Computed values

Crystal  Symmetry  Case  Theory  Remark  Result  experiment
Ba5V2SbO10  Cm, No. 8  -  DFT-r2SCAN  -  largest local spin magnetic moment μ_spin 1.690 μB  -
PbHgTe2  P3m1, No. 156  -  PBE+D3  -  formation energy -0.21 eV/atom  -
Al4Cl7  R-3m, No. 166  at 4 GPa  PBE0  -  calculated VBM–CBM gap 4.08 eV  -
kesterite-type MgCu2SnS4  -  +1.5% uniaxial strain along [001], other dimensions held  GLLB-SC  -  hole effective mass (harmonic mean over directions) 0.439 m0  -
Ti8Al4CN3  P-3m1, No. 164  +1% biaxial strain in the (0001) plane  CHGNet 0.3.0 (machine-learned potential)  -  strain energy per atom 1.371 meV/atom; average in-plane stress (tensile positive) 1.734 GPa  -
orthorhombic tridymite (silicon(IV) oxide)  C2221, No. 20  +1.6% uniaxial strain along [100]  DFT-PBE  -  calculated lowest direct band-gap energy E_dir 5.509 eV  unstrained SiO2 (P42/mnm): optical gap = 8.75 eV (single crystal, 290 K, optical absorption threshold)
HfCo6Ge6  P6/mmm, No. 191  -2% uniaxial strain along [11-20]  DFT-PBEsol  -  cell parameter a 4.973 Å; unit cell dimension c 7.717 Å; D_calc 9.848 g cm⁻³; mean nearest-neighbour distance 2.424 Å; min. Ge–1NN distance 2.389 Å; largest Ge–ligand distance in the first coordination shell 2.622 Å  -
Sc4Ga3AlN8  P3m1, No. 156  -  PET-OMat-S (machine-learned potential)  -  formation energy -1.18 eV/atom  -
WMoO6  Pmm2  -  PET-OMat-S (machine-learned potential)  -  mean atomic volume 14.3 Å^3/atom  -
stannite copper cadmium tin selenide  -  at 4 GPa  DFT-HSE06  -  calculated lowest direct band-gap energy E_dir 0.438 eV  Cu2CdSnSe4 (tetragonal, I-42m) at ambient pressure: band gap = 0.96 eV
ScInS3  -  isolated sheet  DFT-PBE  doubtful  electron affinity χ 4.14 eV  -
Li2AgF3  P-3m1, No. 164  -  PBE0@PBE  -  calculated VBM–CBM gap 4.63 eV  -
Ti2CSi  R-3m  +1.6% biaxial strain in the (0001) plane  SevenNet-l3i5 (machine-learned potential)  -  mean atomic volume 13.2 Å^3/atom  -
BC8 carbon  -  -  WC  -  G_VRH 525.1 GPa; Young's modulus (Voigt–Reuss–Hill average) 1097 GPa; ΔE relative to P63/mmc 670.2 meV/atom; ν_VRH 0.045; HV (empirical estimate) 79.29 GPa  C (diamond, Fd-3m): shear modulus = 530.6 GPa (300 K), Young's modulus = 1141 GPa, Poisson's ratio = 0.07 (CVD), Vickers hardness = 10000 kgf/mm² (natural)
LiI  Fm-3m  -  DFT-PBEsol  -  static relative permittivity 13.7  static permittivity = 16.904 (300 K)
1T-platinum(IV) selenide  P-3m1, No. 164  -  optB88-vdW  doubtful: it relaxed to a cell whose proportions differ from the given one's by over 8%  mean atomic volume 22.1 Å^3/atom  volume = 20.18 Å³/atom (diffraction)
Mn6ZnGaC2  P4/mmm, No. 123  -  SCAN  -  electronic DOS in a window of about ±0.2 eV centered on the Fermi energy 0.618 states/eV per atom; spin polarization near the Fermi level -15.59 %; largest local spin magnetic moment μ_spin 3.038 μB  -
PtSTe  P3m1, No. 156  at 1 GPa  r2SCAN+D3(BJ)  -  cell parameter a 3.819 Å; unit cell dimension c 4.850 Å; D_calc 9.616 g cm⁻³; mean nearest-neighbour distance 2.535 Å; min. S–1NN distance 2.494 Å; largest S–ligand distance in the first coordination shell 2.494 Å  -
In4TeSe2S  P3m1, No. 156  -  PET-MAD-S 1.6+D3(BJ) (machine-learned potential)  -  B0 29 GPa  -
Sc2CS  P3m1, No. 156  -0.75% biaxial strain in the (0001) plane  DFT-PBE  -  strain component in the direction normal to (0001) 0.790 %  -
BaPb2Sn3O9  P4/mmm, No. 123  -  DFT-PBEsol  -  calculated VBM–CBM gap 1.19 eV  -
Sr4RhTaO8  C2/m, No. 12  -  DFT-PBEsol  -  wavenumber of the lowest-lying optical phonon at the Brillouin zone centre (negative if imaginary) -121.3 1/cm  -
ordered Ga0.5Al0.5  R-3m, No. 166  -1% biaxial strain in the (0001) plane  DFT-PBEsol  doubtful: the k-mesh, or the interpolation on it, may be too coarse  unit cell dimension c 13.84 Å; D_calc 4.752 g cm⁻³; mean nearest-neighbour distance 2.853 Å; min. Al–1NN distance 2.853 Å; largest Al–ligand distance in the first coordination shell 2.908 Å; strain component in the direction normal to (0001) 1.728 %  -
AlGaHfMoO8  Cm  -1.2% biaxial strain in the (010) plane  DFT-r2SCAN  -  mean atomic volume 12.0 Å^3/atom  -
ZnPb2HfO5  P3m1, No. 156  -  rev-vdW-DF2  -  D_calc 8.545 g cm⁻³; mean nearest-neighbour distance 2.142 Å; cell parameter a 3.337 Å; unit cell dimension c 14.88 Å; average of the 6 shortest interatomic distances from the Hf site 2.131 Å  -
SrBiFeMnO6  R3, No. 146  -  DFT-PBE  -  cell parameter a 5.561 Å; unit cell dimension c 13.51 Å; D_calc 6.930 g cm⁻³; mean nearest-neighbour distance 2.050 Å; min. Mn–1NN distance 1.917 Å; largest Mn–ligand distance in the first coordination shell 1.980 Å  -
Ni6Li6Zn2SnGe  Fmm2, No. 42  -  PET-OMat-S (machine-learned potential)  -  mean atomic volume 12.5 Å^3/atom  -
InGa2Al3Sb6  P31m, No. 157  -  DFT-PBE  -  mean atomic volume 31.1 Å^3/atom  -
LiNa2CuSe2  P-6m2, No. 187  +1% biaxial strain in the (0001) plane  DFT (LDA)  -  calculated lowest direct band-gap energy E_dir 0.181 eV  -
infinite-layer SrCuO2  P4/mmm  -  DFT-PBEsol  -  stiffness matrix element C13 47.87 GPa; stiffness matrix element C33 174.3 GPa; stiffness matrix element C44 54.41 GPa; ν_VRH 0.260; vL (polycrystal) 6.078 km/s; polycrystalline transverse sound velocity 3.461 km/s  -
simple cubic elemental silicon  -  -  PET-OMAD-S (machine-learned potential)  -  mean atomic volume 15.8 Å^3/atom  Si (Fd-3m): volume = 20.02 Å³/atom (298 K, diffraction)
TiAl3  I4/mmm  on the lattice of ZrAl3  PET-OMat-S (machine-learned potential)  -  G_VRH 50.99 GPa; Young's modulus (Voigt–Reuss–Hill average) 122.8 GPa; stiffness matrix element C11 136.6 GPa; stiffness matrix element C12 42.07 GPa; stiffness matrix element C13 33.27 GPa; stiffness matrix element C33 132.5 GPa  unstrained TiAl3 (D0_22, I4/mmm): Young's modulus = 215.7 GPa; unstrained TiAl3 (tI8, I4/mmm): shear modulus = 93 GPa (polycrystal, average of single-crystal constants)